When ilmenite-type SnMnO₃ (at 6 GPa) is calculated with PBEsol, the maximum spin magnetic moment on a single atom is 4.283 μ_B.

We ran PBEsol on hexagonal titanium sulfide TiS [P-6m2] (remark: doubtful: it includes the strain energy of another functional's geometry) and found that its ΔE relative to R-3m is -150.8 meV/atom.

When Sc2CuS3Se [P-6m2] is calculated with LDA, the mean density of states in a window of roughly ±0.2 eV centred on EF is 0.429 states/eV per atom and the maximum spin magnetic moment on a single atom is 0.000 μ_B.

When cubic Li-Cd-Bi compound LiCdBi [F-43m] is calculated with vdW-DF-cx, the cell volume per atom is 26 A^3/atom.

We ran r2SCAN on orthorhombic Ru-Ta-Ag compound RuTaAg₂ [Imm2] (at 3 GPa) and found that its mean density of states in a window of roughly ±0.2 eV centred on EF is 0.489 states/eV per atom and its average band velocity magnitude at EF is 4.110 10⁵ m/s.

When β-Si₃N₄ (+1% biaxial strain in the (0001) plane, other dimensions held) is calculated with GFN1-xTB (tight binding), the computed smallest direct gap is 4.987 eV. In experiments on unstrained Si3N4 (γ, spinel, Fd-3m), the band gap is 5.05 eV (direct).

We ran HSE06@PBE on trigonal sodium silver chloride NaAgCl₂ [P-3m1] (-2.25% biaxial strain in the (0001) plane) and found that its computed E_gap is 3.1 eV.

When monoclinic NiCoGeSi [Pm] (-1.6% uniaxial strain along [100]) is calculated with PBE, the unit-cell parameter a is 5.193 angstrom, the lattice constant b is 3.344 angstrom, the c-axis lattice parameter is 5.870 angstrom, the calculated density is 7.115 g cm⁻³, the mean nearest-neighbor separation is 2.306 angstrom and the shortest center-to-vertex distance in the Si coordination polyhedron is 2.271 angstrom.

We ran r2SCAN on orthorhombic TiP₂S₆ [Fdd2] (remark: doubtful: it includes the strain energy of another functional's geometry) and found that its ΔEf is -0.7 eV per atom.

We ran rigid-ion Morse (force field) on Al2O3 [Pna21] (+1% biaxial strain in the (001) plane) and found that its cell volume per atom is 9 A^3/atom. In the lab, unstrained Al2O3 (Pna21) shows a volume of 8.97 Å³/atom (diffraction).

When LiNbO3-type TaLiO₃ (+1% biaxial strain in the (0001) plane) is calculated with PBE, the unit-cell parameter a is 5.245 angstrom, the c-axis lattice parameter is 13.85 angstrom, the calculated density is 7.124 g cm⁻³, the mean nearest-neighbor separation is 1.965 angstrom, the shortest center-to-vertex distance in the Li coordination polyhedron is 2.096 angstrom and the longest Li bond length in the first coordination shell is 2.325 angstrom. As measured, unstrained TaLiO3 (R3c) has a = 5.154, c = 13.783 Å (single crystal) and a density of 7450 kg/m³ (single crystal, trigonal 3m).

When monoclinic niobium tungsten silicide NbW₃Si₈ [C2/m] is calculated with PBEsol, the mean density of states in a window of roughly ±0.4 eV centred on EF is 0.218 states/eV per atom.

We ran GW (G0W0@PBE) on monoclinic PtHfS₂Se₂ [P2/m] (+2.25% shear strain between [001] and [010]) and found that its computed E_gap is 1.1 eV.

When orthorhombic ordered SrHf₀.₅Ti₀.₅O₃ [Amm2] (-1% uniaxial strain along [010]) is calculated with PBE, the cell volume per atom is 13 A^3/atom.

We ran SCAN on Ga2AlN3 [P63mc] and found that its computed smallest direct gap is 3.081 eV. In the lab, Ga2AlN3 (alloy, P63mc) shows a band gap of 4.09 eV (film, photoluminescence peak).

We ran PBEsol on tetragonal hafnium niobium oxide Hf₃Nb₂O₁₀ [I4/mmm] (-2.4% biaxial strain in the (001) plane) (remark: doubtful: two programs disagree under PBEsol) and found that its E_strain is 25.11 meV/atom.

We ran r2SCAN on In4PAsSb2 [R3m] (remark: doubtful: it includes the strain energy of another functional's geometry) and found that its ΔEf is -0.3 eV per atom.

When tetragonal iron nickel germanide FeNi₂Ge [P4/mmm] (-1% biaxial strain in the (001) plane) is calculated with PBEsol (remark: not the ground state), the mean density of states in a window of roughly ±0.2 eV centred on EF is 0.727 states/eV per atom, the average band velocity magnitude at EF is 2.014 10⁵ m/s, the spin polarization P close to the Fermi level is -65.67 %, the maximum spin magnetic moment on a single atom is 2.001 μ_B, the E_strain is 2.182 meV/atom and the average in-plane stress (tensile positive) is -3.264 GPa.

When monoclinic ordered W₀.₅Mo₀.₅GeSi [C2/m] (-1.5% biaxial strain in the (010) plane) is calculated with PET-OMAD-S (machine-learned potential), the E_strain is 8.722 meV/atom and the average in-plane stress (tensile positive) is -6.822 GPa.

We ran HSE06@PBE on orthorhombic indium bromide InBr [Cmcm] and found that its computed E_gap is 1.5 eV. Experiment gives it a band gap of 2.13 eV (single crystal, 2 K, wavelength-modulated absorption).

We ran LDA on trigonal cesium silver chromium chloride Cs₂AgCrCl₆ [P-3m1] (+2% uniaxial strain along [11-20]) and found that its net spin moment is 0.3 μB/atom.

We ran LDA on La2GaScO6 [P4/mmm] and found that its cell volume per atom is 12 A^3/atom.

When Ti3Pt [Pm-3n] is calculated with PBE, the mean density of states in a window of roughly ±0.2 eV centred on EF is 1.249 states/eV per atom.

When orthorhombic MgSiAs₂ [Pna2₁] is calculated with PBE+D3(BJ), the electron effective mass m* is 0.40 m_0.

We ran PBEsol on an atomically thin sheet of LiSbBr₄ and found that its mean nearest-neighbor separation is 2.756 angstrom, its vertical distance between the top and bottom atoms is 3.308 angstrom, its unit-cell parameter a is 3.975 angstrom, its lattice constant b is 6.855 angstrom and its mean distance between the lithium site and the 6 closest atoms is 2.750 angstrom.

We ran PBEsol on orthorhombic In-Pt-Zn compound InPtZn [Imma] (-1.2% uniaxial strain along [001]) and found that its cell volume per atom is 17 A^3/atom.

We ran HSE03 on an atomically thin sheet of tin zirconium titanium sulfide SnZrTiS₆ and found that its computed smallest direct gap is 1.662 eV.

When lead-tin yellow type I (SnPb₂O₄) [P4₂/mbc] (at 2 GPa) is calculated with SevenNet-l3i5 (machine-learned potential), the cell volume per atom is 18 A^3/atom.

When orthorhombic ordered PbZr₀.₅Ti₀.₅O₃ [Amm2] is calculated with PBE (remark: doubtful: it includes the strain energy of another functional's geometry), the ΔEf is -2.3 eV per atom.

When a sheet of PdNb2Te6 (-0.75% biaxial strain in its plane) is calculated with rev-vdW-DF2, the E_vac − EF is 4.8 eV.

When Zn3Sb2 [Pn-3m] is calculated with LDA (remark: doubtful), the mean density of states in a window of roughly ±0.2 eV centred on EF is 0.271 states/eV per atom.

When orthorhombic CdPb₃SeTe₃ [Pmmm] (-1.2% uniaxial strain along [010]) is calculated with LDA (remark: doubtful), the E_strain is 1.789 meV/atom.